Li$_2$Sc$_2$Hf$_3$N$_6$ (lithium scandium hafnium nitride) (No. 166)
functional: r²SCAN
shear modulus μ: 160 GPa
E-modulus: 378 GPa

CdIn$_{15}$O$_{24}$ (cadmium indium oxide) (No. 13)
functional: r²SCAN
shear modulus μ: 61 GPa
E-modulus: 163 GPa

Zr$_2$Si$_3$S (No. 63)
functional: r²SCAN
shear modulus μ: 97 GPa
E-modulus: 234 GPa

RbRu2O6 (P63/mcm)
functional: r²SCAN
shear modulus μ: 22 GPa
E-modulus: 59 GPa

YScSi (yttrium scandium silicide) (No. 139)
functional: GGA-PBEsol
shear modulus μ: 51 GPa
E-modulus: 125 GPa

Nd$_3$AsSe$_3$ (No. 161)
functional: r²SCAN+rVV10
shear modulus μ: 43 GPa
E-modulus: 109 GPa

K$_2$MnAs$_2$O$_7$ (No. 113)
functional: r²SCAN+U
shear modulus μ: 19 GPa
E-modulus: 50 GPa

Lu2SiO5 (P21/c)
functional: r²SCAN+rVV10
shear modulus μ: 54 GPa
E-modulus: 142 GPa
experiment: Lu2SiO5 (C2/c): shear modulus = 71 GPa (polycrystal, 295 K, impulse excitation), Young's modulus = 176 GPa (polycrystal, 295 K, impulse excitation)